DFT results

orthorhombic titanium orthosilicate [Cmmm, no. 65], -2.25% strain along the [100] axis, no transverse cell relaxation | RPBE | computed electronic band gap 1.14 eV
zinc-blende SiGe | PBE0 | computed electronic band gap 1.80 eV [measured: Si0.5Ge0.5 (alloy, amorphous): optical gap 1.45 eV (film, hydrogenated a-Si,Ge:H, about 50 at.% Ge, glow discharge, Tauc plot)]
orthorhombic GaInAg2Te4 [Fmm2, no. 42], uniaxial [010] strain of +3.6% | r2SCAN+D4 | volume 32.2 Å^3/atom
monoclinic ScInCu2O4 [C2/m, no. 12] | DFT (PBE) | heat of formation -1.71 eV/atom
monoclinic HfMgSi2O7 [C2, no. 5] | MACE-MPA-0 (machine-learned potential) | volume 11.8 Å^3/atom
rhombohedral InV3O6 [R3, no. 146], ISPIN = 1 | DFT (PBE) | relative energy vs. FM start 103.2 meV per V atom
orthorhombic zirconia [Pbcn, no. 60] | DFT (PBEsol) | volume 12.6 Å^3/atom [measured: ZrO2 (P21/c): volume 11.73 Å³/atom (298 K, diffraction)]
VNbO4 [Cmmm], -1% biaxial strain in the (100) plane | DFT (PBE) | maximum distance from Nb to its first-shell neighbors 2.008 Å | lattice strain Δd/d_0 of the (100) planes 0.344 %
trigonal YScO3 [P3m1, no. 156] | SevenNet-0 (machine-learned potential) | volume 12.7 Å^3/atom
CrNiPt2Cd2 [R3m] | DFT (PBE) (remark: not the ground state) | net magnetic moment μ 0.71 μB/atom
monoclinic MoNi5O8 [C2/m, no. 12] | PBE+U | net magnetic moment μ 0.14 μB/atom
TiBi2S6 [Fdd2] | DFT (PBE) | density 3.415 g/cm3 | average distance from each atom to its closest neighbor 2.250 Å | lattice parameter along the a axis 7.353 Å | b lattice parameter 16.95 Å | c 20.55 Å | mean Bi-site bond distance (CN = 4) 2.935 Å
trigonal YIn2ScN4 [P3m1, no. 156], (11-20) biaxial strain, ε = -1.5% | DFT (PBEsol) | E(ε) − E(0) 2.996 meV/atom | direction-averaged in-plane stress σ_ip (positive for tension) -1.859 GPa
tetragonal NbTiN2 [P4/mmm, no. 123] | SevenNet-l3i5 (machine-learned potential) | heat of formation -1.34 eV/atom
tetragonal Pb2CGe [P-4m2, no. 115] | DFT (PBE) (remark: doubtful) | c 6.322 Å
monoclinic TaAsO [P2_1/c, no. 14] | MACE-MPA-0 (machine-learned potential) | volume 15.9 Å^3/atom
trigonal NiFeMn [P3m1, no. 156], uniaxial [0001] strain of -2.25% | MEAM (force field) | E(ε) − E(0) 3.873 meV/atom | tension-positive uniaxial stress -4.717 GPa
cubic zinc phosphide [Pn-3m, no. 224] | LAK (remark: doubtful: it includes the strain energy of another functional's geometry) | heat of formation -0.12 eV/atom [measured: Zn3P2 (P42/nmc): formation enthalpy -173 kJ/mol (give or take 0.022, from black phosphorus, at 298 K, from electromotive forces of galvanic cells)]
trigonal Mg2SSe [P3m1, no. 156] | r2SCAN meta-GGA | density 2.724 g/cm3 | average distance from each atom to its closest neighbor 2.486 Å | lattice parameter along the a axis 4.118 Å | c 13.25 Å | mean Mg-site bond distance (CN = 4) 2.511 Å
trigonal IrRu3 [P-3m1, no. 164], (11-20) biaxial strain, ε = -1% | vdW-DF-cx | density of electronic states g(E) within roughly 0.2 eV on either side of the Fermi level 0.815 states/eV per atom
orthorhombic copper peroxide [Cmcm, no. 63] | DFT-LDA | volume 8.7 Å^3/atom [measured: CuO2 (Fmmm): volume 18.93 Å³/atom (diffraction)]
trigonal Cd6S5Se [P-3m1, no. 164] | DFT (PBEsol) | heat of formation -0.55 eV/atom
trigonal VWS2Se2 [P-3m1, no. 164] | DFT-LDA | net magnetic moment μ 0.09 μB/atom
cubic Hf2CaBaO6 [Fm-3m, no. 225] | MACE-MPA-0 (machine-learned potential) (remark: without LO-TO splitting) | maximum zone-center phonon frequency (no LO-TO splitting) 818 cm⁻¹